First-principles data

According to LDA, GeMgN$_{2}$ (R3m) (+1% biaxial strain in the (0001) plane) (remark: doubtful; without LO-TO splitting) has a top optical phonon of 827 cm⁻¹.
According to PET-OMAD-S (machine-learned potential), B2 AlRu (-4.5% uniaxial strain along [001]) has a lowest optical phonon at the zone centre (negative if imaginary) of 317.9 cm⁻¹.
At the MACE-MPA-0 (machine-learned potential) level, GeC5Si2 (Cm) shows a volume of 9.7 Å³ per atom.
At the PBEsol level, HLiS (Ama2) (+4.5% shear strain between [001] and [010]) shows an energy relative to the unstrained cell of 2.147 meV/atom and a shear stress of 1.007 GPa.
According to PBE, ScInGa2O6 (R3) (remark: doubtful) has a hole mass (harmonic mean over directions) of 1.904 m_e.
At the r2SCAN+D4 level, CaMg$_{2}$Sb$_{2}$ (P$\bar{3}$m1) shows a volume of 28.1 Å³ per atom. Measurements on it find a volume of 28.51 Å³/atom (diffraction).
According to PBE, ordered CoGe$_{0.25}$Si$_{0.75}$ (Pmc2$_{1}$) has a density of states within about 0.4 eV of the Fermi level of 0.579 states/eV per atom.
According to PBE+U, Na3IrMn2O6 (C2/m) has a net moment of 0.67 μB per atom.
At the PBE level, fcc Ni (remark: doubtful) shows a density of states within about 0.2 eV of the Fermi level of 1.696 states/eV per atom, a Young's modulus (Hill average) of 243.7 GPa, an elastic constant C11 of 274.1 GPa, an elastic constant C12 of 156.1 GPa, a Poisson's ratio (Hill average) of 0.292 and a longitudinal speed of sound in a polycrystal of 5.993 km/s. Measurements on it find a Young's modulus of 210 GPa (fcc), a C11 of 246.5 GPa (fcc), a C12 of 154.9 GPa (fcc, 298 K), a Poisson's ratio of 0.31 (polycrystal, 295 K) and a longitudinal speed of sound of 5.63 km/s (polycrystal, 293 K).
According to SevenNet-l3i5 (machine-learned potential), AlAu$_{6}$F$_{12}$Ga (R$\bar{3}$m) (remark: doubtful: it relaxed to a cell whose proportions differ from the given one's by over 8%) has a volume of 15.8 Å³ per atom.
At the rev-vdW-DF2 level, Al$_{2}$C$_{4}$Ti$_{3}$W$_{3}$ (P$\bar{3}$m1) shows an energy of formation of -0.56 eV per atom.
According to HSE06@PBE, MgN$_{4}$Si$_{2}$Zn (Pc) (at 10 GPa) has a calculated smallest direct gap of 5.983 eV.
At the SCAN level, In$_{2}$Pd$_{9}$Sn (P$\bar{3}$m1) (on the lattice of Ag9In2Sn) (remark: doubtful) shows a density of states within about 0.4 eV of the Fermi level of 0.618 states/eV per atom.
At the PBEsol level, Be$_{2}$Cd$_{4}$SeTe$_{5}$ (Pmm2) shows a density of 5.680 g/cm³, a mean distance to the nearest neighbour of 2.603 Å, a lattice constant a of 4.289 Å, a lattice constant b of 4.289 Å, a lattice constant c of 18.83 Å and a mean distance from the Be site to its 4 nearest neighbours of 2.496 Å.
According to SCAN, ordered Hf$_{0.2}$Zr$_{0.8}$O$_{2}$ (I4/mmm) (-0.75% biaxial strain in the (001) plane) has a mean electron mass of 0.82 electron masses.
According to PBE, Bi$_{2}$ClO$_{4}$Y (P4/mmm) (+1.5% uniaxial strain along [001]) has a calculated smallest direct gap of 1.768 eV.
At the PBE level, C$_{2}$GaV (R3m) shows a bulk modulus of 162 GPa.
At the r2SCAN level, NaLiSn4As4 (P2/m) (+1.6% biaxial strain in the (001) plane, other dimensions held) shows a calculated band gap of 0.00 eV.
At the GLLB-SC level, ordered Hf$_{0.5}$Zr$_{0.5}$O$_{2}$ (I4$_{1}$/a) (+1% uniaxial strain along [001]) shows a calculated smallest direct gap of 7.496 eV.
According to SevenNet-l3i5 (machine-learned potential), NaZnAs (P4/nmm) (+1.5% biaxial strain in the (001) plane) has an energy relative to the unstrained cell of 1.766 meV/atom and a mean in-plane stress, positive in tension of 0.895 GPa.
At the HSE06@PBE level, alpha-GaO$_{4}$P (+3.6% biaxial strain in the (0001) plane, other dimensions held) shows a calculated smallest direct gap of 6.790 eV. In experiments on unstrained GaO4P (P3121), the band gap is 7.1 eV.
At the PBEsol level, InAuS3 (C2/c) (+2.4% biaxial strain in the (100) plane, other dimensions held) shows a mean electron mass of 0.80 electron masses.
At the MEAM (force field) level, hcp Ir (P6$_{3}$/mmc) shows a lowest optical phonon at the zone centre (negative if imaginary) of 144.2 cm⁻¹.
At the PBEsol level, half-Heusler MnPdSb shows a net moment of 1.34 μB per atom. In experiments on it, the saturation moment per atom is 1.32 μB (C1b).